monoclinic Na3YCl6 (P21/c): theory against experiment

Volume. Measurements give 25.23 Å³/atom (293 K, diffraction). Calculations give 25.02 Å³/atom with r2SCAN, 24.31 Å³/atom with r²SCAN+rVV10, 24.24 Å³/atom with the RPA on the volume (on r²SCAN's orbitals), 26.16 Å³/atom with PET-OMat-S (machine-learned potential) and 24.78 Å³/atom with PBEsol.